ZrNbN2 (P4/mmm) (-3% biaxial strain in the (001) plane) was studied in DFT (PBEsol), where its cell volume per atom equals 10.5 A^3/atom.
PtSe8Sn2Zr (C2/m) (shear strain of +3% between the [001] and [010] directions) was studied in DFT-LDA (remark: doubtful: the gap is so narrow that the bands may be crossed or inverted), where its calculated energy band gap equals 0.10 eV.
Within DFT (PBEsol), S3SbTl3 (R3m) (+0.75% axial strain in the [11-20] direction) (remark: doubtful) is found to have a one-third of the trace of the high-frequency dielectric tensor of 11.55 and a direction-averaged n(0) of 3.399.
Within PBE+D3(BJ), InK2Tl (F-43m) is found to have a minimum optical phonon frequency ω_min at the Γ point (imaginary modes negative) of 72.34 cm⁻¹.
Within PET-OMat-S (machine-learned potential), Al3AsSe3 (R3m) (remark: without LO-TO splitting) is found to have a top zone-centre optical mode of 272 cm⁻¹.
Within PBE+U, ScFe2O4 (I41/a) is found to have a net spin moment of 0.00 μ_B/atom.
β-tin was studied in r2SCAN meta-GGA, where its cell volume per atom equals 27.5 A^3/atom. As measured, it has a volume of 27.06 Å³/atom (298 K, diffraction).
An isolated sheet of HfSSe was studied in HSEsol (remark: doubtful), where its electron affinity χ equals 4.83 eV.
AgAlCu2 (Cmmm) was studied in DFT (PBE), where its minimum optical phonon frequency ω_min at the Γ point (imaginary modes negative) equals -34.48 cm⁻¹.
HgS2Zn (P3m1) was studied in PBE+D3(BJ), where its B0 equals 64 GPa.
Within MACE-MPA-0 (machine-learned potential), C5Ta3W3 (Cm) is found to have a B0 of 276 GPa.
Within MEAM (force field), 4H-SiC (P63mc) (-1% uniaxial strain along [0001]) is found to have a ΔE vs. the undeformed cell of 1.862 meV/atom and a tension-positive uniaxial stress of -5.809 GPa.